Computed values

* titanium molybdenum carbide (TiMoC2) (R-3m, #166), (11-20) slab, film thickness 9.1 Å: DFT-PBEsol work function 4.15 eV
* Cd3SSeTe (P3m1, #156), neutral Se self-interstitial (Se_{i}), relative to the pure elements, supercell of 24 atoms: DFT-PBEsol formation energy 1.37 eV
* In2NP(110) slab (Pmc21, #26), film thickness 16.6 Å: DFT-PBEsol surface energy 0.67 J/m²
* ZrTiGe2Si2 (F222, #22): rev-vdW-DF2 density of states within about 0.2 eV of the Fermi level 0.366 states/eV per atom
* GaAl2N2As (I-4m2), (100) surface, 10.1 Å film: DFT-PBEsol work function 3.70 eV
* FePtNi (P3m1), Cu substituting for Pt, 25% Cu: WC density of states within about 0.4 eV of the Fermi level 0.970 states/eV per atom, spin polarisation near the Fermi level -45.36 %, net spin moment of the cell 13.9 μB, largest spin moment on one atom 2.717 μB
* scandium indium nitride (ScInN2) (Pmmn, #59): DFT (r2SCAN) volume 12.1 Å³ per atom
* C, substitutional B impurity (B_{C}) in a sheet, B doping level: 3.12%: DFT (r2SCAN) (remark: doubtful) net spin moment of the cell 0.500 μB, largest spin moment on one atom 0.038 μB
* niobium tungsten oxide (Nb3WO8) (C222, #21): DFT (LDA) mean distance from W to its 6 nearest neighbours 2.023 Å
* Bi2O3 (R-3c): DFT-PBEsol lattice constant a 6.303 Å, lattice constant c 13.89 Å, density 9.715 g/cm³, mean distance to the nearest neighbour 2.277 Å, shortest distance between two atoms 2.277 Å [experimental value: Bi2O3 (α, P21/c): density 9.4 g/cm³ (X-ray density)]
* niobium titanium oxide (NbTiO4) (I-4m2, #119), (100) slab, film thickness 3.9 Å: DFT-PBEsol surface energy 0.61 J/m²
* Hf2ZrS5Se (P3m1, #156): DFT (LDA) theoretical widest gap near the Fermi level 0.415 eV, theoretical gap between filled and empty levels 0.415 eV
* niobium oxide (NbO) (Pm-3m, #221), Sb atom occupying a Nb lattice site (Sb_{Nb}), Sb doping level: 16.7%: DFT-PBE density of states within about 0.4 eV of the Fermi level 0.381 states/eV per atom
* SnSiO4 (Cmmm): DFT-PBEsol formation energy -2.15 eV per atom
* Zr2CS MAX phase (P63/mmc): SevenNet-l3i5 (machine-learned potential) volume 15.6 Å³ per atom [experimental value: volume 15.12 Å³/atom (diffraction)]
* Pd2PtCo3O6, (100) film, about 13 Å thick (on the ordered crystal's own axes), with S for the outermost O: DFT (LDA) mean distance to the nearest neighbour 1.903 Å, height between the outermost atoms 13.18 Å, distance from a replaced site to the nearest atom of the rest of the film 2.050 Å
* β-NaFeO2-type MgSiN2(100) slab, film thickness 13.3 Å: HSE06@PBE theoretical smallest direct gap 3.570 eV [experimental value: MgSiN2 (Pna21): smallest direct gap 6.35 eV (film, optical transmittance)]
* TiTaSi4 (Amm2), (010) surface, 3.5 Å film: PET-MAD-S 1.6 (machine-learned potential) surface energy 2.07 J/m²
* hexagonal Pd2Ge (P-62m): DFT (r2SCAN) density of states within about 0.2 eV of the Fermi level 0.206 states/eV per atom
* hafnium niobium nitride (Hf2NbN3) (Immm, #71): SevenNet-0 (machine-learned potential) volume 11.6 Å³ per atom
* Rb2CdI4 (I4/mmm): MS2 mean electron effective mass 0.51 electron masses
* Cs2PtF6 (Fm-3m): AM05 theoretical widest gap near the Fermi level 2.736 eV, theoretical gap between filled and empty levels 2.736 eV
* In5AlN6 (P3m1), neutral In vacancy (site 3 of 5), 36-atom cell: DFT-PBEsol mean outward shift of the defect site's first shell of neighbours 0.144 Å, largest shift of a host atom 0.167 Å
* NiCoAl4 intermetallic (I422, #97): DFT-PBE lattice constant a 5.782 Å, lattice constant c 5.075 Å, density 4.416 g/cm³, mean distance to the nearest neighbour 2.463 Å, mean distance from Ni to its 10 nearest neighbours 2.478 Å
* Pt2Al3 intermetallic (P-3m1, #164): PET-OMAD-S (machine-learned potential) volume 15.9 Å³ per atom
* monoclinic ZrO2(010) slab, film thickness 10.5 Å: DFT (r2SCAN) surface energy 2.58 J/m² [experimental value: ZrO2 (monoclinic, P21/c): mean surface energy 2.9 J/m² (surface enthalpy, hydrated surface, averaged over facets, calorimetry on nanoparticles)]
* chromium tantalum oxide (CrTaO4) (Cmmm, #65): DFT-PBE (remark: doubtful: it includes the strain energy of another functional's geometry) formation energy -2.44 eV per atom
* B2 KI(110) slab, film thickness 12.3 Å: DFT-PBE surface energy 0.12 J/m² [experimental value: KI (Fm-3m): surface energy 0.139 J/m² ((001) face, extrapolated to 0 K, cleavage or contact angle)]
* RbAlGeO4 (P63, #173): DFT-PBE mean electron effective mass 0.44 electron masses
* FeAsS(010) slab (P21/c, #14), film thickness 14.0 Å: DFT-PBE (remark: doubtful) ionization potential 4.70 eV
* K2AgBi (Cmcm): SevenNet-0 (machine-learned potential) formation energy -0.36 eV per atom
* ZrAsBr (P3m1, #156): DFT (r2SCAN) (remark: doubtful: it includes the strain energy of another functional's geometry) formation energy -1.17 eV per atom